First-principles data

LaAmO4 [R-3m] was studied in r²SCAN, where its V/N equals 14 A^3/atom.

Within r²SCAN, BaZn2(PO4)2 [P21/c, No. 14] is found to have a V/N of 15 A^3/atom. Experiment gives BaZn2(PO4)2 (P21/c) a volume of 14.78 Å³/atom (diffraction).

CeThSe2 [I41/amd] was studied in r2SCAN+rVV10, where its V/N equals 26 A^3/atom.

Within r²SCAN, Ca2GdSbO6 [Pc] is found to have a V/N of 13 A^3/atom.

Within r²SCAN, AgMnTaS4 (silver manganese tantalum sulfide) [Imma, No. 74] is found to have a V/N of 20 A^3/atom.

Within r²SCAN, CoRuGaSi (cobalt ruthenium gallium silicide) [F-43m, No. 216] is found to have a V/N of 12 A^3/atom.

V12MnGe3 [Pmmm] was studied in r²SCAN, where its V/N equals 13 A^3/atom.

Within r2SCAN+rVV10, Cs2Ag2NpSe4 (cesium silver neptunium selenide) [C2/m, No. 12] is found to have a V/N of 29 A^3/atom.